First-principles data

The (100) face of indium bismuthide (InBi) (P4/nmm) (slab thickness = 14.9 Å) was studied in MS2, where its workfunction equals 4.13 eV.
The (100) surface of Fe2Co5 (C2/m) (7.9 Å film) was studied in GGA-PBE, where its workfunction equals 4.28 eV.
NiFe$_{4}$ (010) (Fmmm) (slab thickness = 6.0 Å) was studied in GGA-PBE, where its workfunction equals 4.78 eV.
Within PBE+D3(BJ), a two-dimensional (2D) nanosheet of SnCuO$_{2}$ (P4mm) (2-layer) (remark: doubtful: the k-mesh, or the interpolation on it, may be too coarse) is found to have a workfunction of 5.16 eV.
Within GGA-PBE, ordered Hf$_{0.5}$Zr$_{0.5}$N (100) (Pmmn) (slab thickness = 9.4 Å) is found to have a workfunction of 3.75 eV.
The (110) surface of TiVSi4 (F222) (4.1 Å film) was studied in GGA-PBEsol, where its workfunction equals 4.05 eV.
Within GGA-PBE, ordered Ta$_{0.5}$Nb$_{0.5}$Sb (010) (Imm2) (slab thickness = 11.1 Å) is found to have a workfunction of 4.48 eV.
Within GGA-PBEsol, L21 AlNi$_{2}$Mn (110) (slab thickness = 6.1 Å) is found to have a workfunction of 4.81 eV.
The (101) surface of Ta2Si (I4/mcm) (9.7 Å film) was studied in GGA-PBEsol, where its workfunction equals 4.07 eV.
Within GGA-PBE, AlCrMo (110) (I4mm) (slab thickness = 6.6 Å) (remark: doubtful) is found to have a workfunction of 4.79 eV.
NiAuLi$_{2}$O$_{4}$ (100) (I$\bar{4}$m2) (slab thickness = 6.5 Å) was studied in PW91, where its workfunction equals 4.81 eV.
HfGa2-type Al$_{2}$Ti (001) (slab thickness = 12.1 Å) was studied in GGA-PBE, where its workfunction equals 4.00 eV.
Within DFT-LDA, a two-dimensional (2D) nanosheet of niobium diselenide (NbSe$_{2}$) (P6$_{3}$/mmc) (3-layer) is found to have a workfunction of 5.84 eV. Experiment gives NbSe2 (P63/mmc) a work function of 5.9 eV.
Within GGA-PBE, a thin (110)-oriented layer of iron (Fe) (roughly 14 angstroms thick) is found to have a workfunction of 4.80 eV.
Neutral $\mathrm{V_{Ti}}$ in a sheet of titanium diselenide (TiSe$_{2}$) (supercell of 36 atoms) was studied in r2SCAN meta-GGA (remark: doubtful), where its workfunction equals 6.11 eV.
Within r2SCAN meta-GGA, HgY (110) (Pm$\bar{3}$m) (slab thickness = 15.6 Å) is found to have a workfunction of 3.62 eV.
Cu$_{2}$As (100) (P4/nmm) (slab thickness = 9.4 Å) was studied in LDA+SOC, where its workfunction equals 5.11 eV.
The (001) surface of rock-salt InAs (Fm-3m) (14.4 Å film) was studied in DFT-LDA, where its workfunction equals 4.87 eV. Measurements on InAs (F-43m) find a work function of 4.55 eV (300 K, photoelectric emission).
The (010) face of platinum digermanide (PtGe$_{2}$) (Pnnm) (slab thickness = 15.5 Å) was studied in optB86b-vdW, where its workfunction equals 4.72 eV.
Sr$_{2}$Cs$_{5}$Sb$_{3}$ (100) (I4/mmm) (slab thickness = 8.8 Å) was studied in GGA-PBEsol, where its workfunction equals 2.14 eV.
Within GGA-PBE, a two-dimensional (2D) nanosheet of 2H-tantalum disulfide (1-layer) is found to have a workfunction of 5.97 eV. When TaS2 (P63/mmc) is measured, the work function is 5.6 eV.
Within GGA-PBE, $\mathrm{I_{Te}}$ (next to 1 Bi and 2 Sb) in a sheet of ordered BiSbSe$_{0.5}$Te$_{2.5}$ (x_I = 20%) (remark: doubtful) is found to have a workfunction of 4.42 eV.
The (11-20) surface of ScInN2 (R-3m) (4.9 Å film) was studied in GGA-PBE, where its workfunction equals 3.96 eV.
Within GGA-PBE, the (100) surface of CoMoGe2 (P21) (4.8 Å film) is found to have a workfunction of 4.74 eV.